Calculated properties

compound; space group; system; method; remark; result; expt.
HfSnS₄; P2/m; +1.5% (100) biaxial strain; PBE+D3(BJ); -; lowest ω_opt(Γ) (< 0 if imaginary) 45.19 1/cm; -
siderite (FeCO3); R-3c; +0.8% biaxial strain in the (0001) plane; DFT-PBEsol; -; theoretical energy band gap 0.00 eV; -
In₇BP₆As₂; Pm; -; RPBE; -; CBM effective mass 0.09 m_0; -
ordered Al₀.₇₅In₀.₂₅As; P-43m; -; DFT (r2SCAN); -; cell volume per atom 24.1 A^3/atom; -
rutile ferrous fluoride; P4₂/mnm; -; PBE+U; -; highest spin moment of any atom 3.606 μB; ordered moment 4.05 μB (rutile, powder, for Fe, neutron diffraction)
ZrNbN₂; P-6m2; [11-20] axis strained uniaxially by +2.4%; DFT-PBE; -; cell volume per atom 11.5 A^3/atom; -
brucite-type H₂CoO₂; -; -1% (0001) biaxial strain; rev-vdW-DF2; doubtful: the average over energy may be far from the value at the Fermi level itself, and can even change the other way; DOS near EF (about ±0.2 eV) 0.866 states/eV per atom; -
ordered Ta₀.₅Nb₀.₅N; P3m1; -; DFT (r2SCAN); -; cell volume per atom 13.0 A^3/atom; -
wurtzite zinc telluride; P6₃mc; -; DFT-PBEsol; doubtful; static dielectric constant 10.9; ZnTe (F-43m): static permittivity 9.7
GaAl₂As₃; Cc; -; PET-OMAD-S (machine-learned potential); -; bulk modulus B 66 GPa; -
IrPd2Au3; C2/m; -2.4% biaxial strain in the (100) plane, other dimensions held; BLYP; -; "DOS near EF (about ±0.2 eV) 0.921 states/eV per atom; E_strain 19.72 meV/atom; average in-plane stress (tensile positive) -8.207 GPa"; -
ordered In₀.₈Al₀.₂As; R3m; -; DFT-PBEsol; -; "unit-cell parameter a 4.248 Å; c-axis lattice parameter 52.04 Å; theoretical density 5.272 g/cm³; mean nearest-neighbor separation 2.578 Å"; -
InGa₂P₃; I-4m2; -; r2SCAN+D3(BJ); -; theoretical energy band gap 1.69 eV; -
IrPt3Si4; Pm; -1.2% biaxial strain in the (010) plane; PET-MAD-S 1.6 (machine-learned potential); -; cell volume per atom 14.7 A^3/atom; -
LaAsP₂; C2/m; +3% (010) biaxial strain; DFT (r2SCAN); -; cell volume per atom 22.3 A^3/atom; -
TaZr₂GeO₈; P-4m2; -; MACE-MPA-0 (machine-learned potential); without LO-TO splitting; highest phonon wavenumber at q = 0 (without LO–TO splitting) 667 1/cm; -